Simulation summary

Compound	Space group	Theory	ΔEf [eV per atom]	measured
Ce7Ga	Fm-3m	r²SCAN	-0.12	-
KMnF4	P2_1/c	r²SCAN	-3.01	-
gamma-TeO2	-	r²SCAN	-1.08	TeO2 (P43212): formation enthalpy = -322.7 kJ/mol (298.15 K)
Pt2Mo-type MoNi2	Immm	r²SCAN	-0.04	-
MgCl6	P-1	r2SCAN+rVV10	-1.02	-
TiAl8C7	R-3m	r²SCAN	-0.28	-
YMgRhIn3	Pmma	r²SCAN	-0.59	-
Ni4SiB	Pnma	r²SCAN	-0.39	-
HfCuGe	Pnma	r²SCAN	-0.53	-
W2N3	Cm	r2SCAN+rVV10	-0.62	-
NbMoC	Fdd2	r²SCAN	-0.37	-
TbNi9In2	P4/mbm	r²SCAN	-0.22	-
CuInSnS4	P4_122	r2SCAN+rVV10	-0.62	-
Ca3ZrTi2(BO3)6	P-3	r²SCAN	-3.08	-
tetragonal Mo5Si3	-	r²SCAN	-0.40	formation enthalpy = -67 kcal/mol (tetragonal T1, 298 K)
ZrSiO4	I4_1/amd	r²SCAN	-3.43	formation enthalpy = -2024 kJ/mol (298 K, NIST-JANAF thermochemical tables)